Calculated properties

| formula | space group | system | method | remark | result | experiment |
|---|---|---|---|---|---|---|
| Ag2ZnSnO4 | P-3m1 | - | DFT (PBE) | doubtful: the average over energy may be far from the value at the Fermi level itself, and can even change the other way | average DOS within approximately ±0.4 eV of the Fermi level 0.392 states/eV per atom | - |
| Mo2WSe3Te3 | - | sheet | PW91 | doubtful: the cell and its end members may not have kept one structure | E_mix (reference: WSeTe and MoSeTe sheets of the same type) -1.737 meV atom⁻¹ | - |
| PtPdSi2 (platinum palladium silicide) | Pmc21, orthorhombic | (010) face, 18.0 Å slab | DFT (r2SCAN) | - | average DOS within approximately ±0.2 eV of the Fermi level 0.402 states/eV per atom | - |
| SnGe7Si2 | R3m, rhombohedral | - | DFT (LDA) | doubtful: it includes the strain energy of another functional's geometry | formation enthalpy 0.05 eV/atom | - |
| In2SeS | P63mc, hexagonal | P_S defect, substituted fraction x = 1/8 | r2SCAN+D3(BJ) | - | net magnetic moment of the simulation cell (spin only) 1 μB; maximum site-projected spin moment 0.233 μB | - |
| Ba2F2BrCl | P4mm, tetragonal | O_Cl defect, substituted fraction x = 1/4 | DFT (PBEsol) | - | net magnetic moment of the simulation cell (spin only) 1 μB | - |
| BiSeI | Pnma, orthorhombic | (010) face, 4.2 Å slab | DFT (PBEsol) | - | EA 4.22 eV | BiSeI (Pnma): electron affinity = 4.1 eV (film, UPS ionisation energy minus the measured optical gap) |
| HfN | P63/mmc | (10-10) surface, 5.4 Å film | DFT (PBE) | - | average DOS within approximately ±0.2 eV of the Fermi level 0.329 states/eV per atom | - |
| PbSiC2 | P3m1, trigonal | - | DFT (r2SCAN) | - | C44 77.50 GPa | - |
| VNbO5 (vanadium niobium oxide) | Pmc21, orthorhombic | - | DFT (PBE) | doubtful | harmonic average of the effective mass of holes over crystal directions 3.685 m₀ | - |
| RhCoAs (rhodium cobalt arsenide) | Pnma, orthorhombic | (010) face, 3.8 Å slab | DFT (PBE) | - | total magnetic moment per atom 0.56 μB/atom | - |
| intermetallic NiAgCu2 | P-3m1, trigonal | (10-10) face, 4.6 Å slab | MACE-MPA-0 (machine-learned potential) | - | E_surf 1.03 J/m² | - |
| intermetallic Ti2CoAl3 | P4mm, tetragonal | - | DFT (PBEsol) | - | formation enthalpy -0.32 eV/atom | - |
| SnSSe | P63mc, hexagonal | sheet, 1 ML | DFT (LDA) | doubtful | EA 5.58 eV | - |
| HfZr2TiO8 | Pm | N substituting for O (site 6 of 8), 1 in 16 | DFT (PBEsol) | - | energy of substitution 5.69 eV | - |
| Ti3CN2 | C2/m, monoclinic | - | DFT (LDA) | - | average DOS within approximately ±0.4 eV of the Fermi level 0.355 states/eV per atom | - |
| alpha-SnO | - | sheet, 2-layer-thick film | DFT (LDA) | - | EA 3.71 eV | SnO (P4/nmm): electron affinity = 3.8 eV (printed film about 4 nm thick, UPS) |
| CsCl-type CoFe | - | (110) face, 9.9 Å slab | DFT (PBE) | - | average DOS within approximately ±0.2 eV of the Fermi level 0.644 states/eV per atom; near-EF spin polarization -56.91 %; maximum site-projected spin moment 2.826 μB | - |
| Ga3Al5Sb7As | P1 | - | TPSS | doubtful: it includes the strain energy of another functional's geometry | formation enthalpy -0.15 eV/atom | - |
| rutile TiO2 | - | (100) face, 7.0 Å slab | optB86b-vdW | doubtful: it includes the strain energy of another functional's geometry | E_surf 1.13 J/m² | TiO2 (rutile, P42/mnm): mean surface energy = 2.2 J/m² (surface enthalpy) |
| TiWGe | P-62m | (10-10) surface, 12.1 Å film | DFT (PBE) | - | average DOS within approximately ±0.2 eV of the Fermi level 0.776 states/eV per atom | - |
| SrFe2O3 (strontium iron oxide) | Cmmm, orthorhombic | - | revPBE | - | total magnetic moment per atom 1.03 μB/atom | - |
| Ti3HfCN3 | R3m, rhombohedral | V_Hf^× defect, biaxially strained by +4.5% in the (0001) plane, cell of 32 atoms | DFT (PBEsol) | - | average outward displacement of the defect's nearest neighbors 0.099 angstrom; displacement d_max of the most displaced host atom 0.103 angstrom | - |
| NbO2 | P63/mmc | sheet, 1 layer | PBE+D3(BJ) | - | cleaving energy 0.47 J/m² | - |